Crystal & Symmetry & Method & High-frequency relative permittivity & Lowest optical phonon frequency at Γ [1/cm] & Highest optical phonon frequency for q → 0 including the nonanalytic term [1/cm] & Mean polar phonon frequency [1/cm] & expt. \\
\hline
rhombohedral barium lanthanum titanium oxide (Ba13La2Ti16O48) & R3m, rhombohedral & r²SCAN & 5.41 & 66 & 802 & 138 & - \\
hexagonal LiF (lithium fluoride) & P6_3/mmc, hexagonal & r²SCAN & 1.86 & 248 & 681 & 317 & LiF (Fm-3m): electronic permittivity = 1.92 \\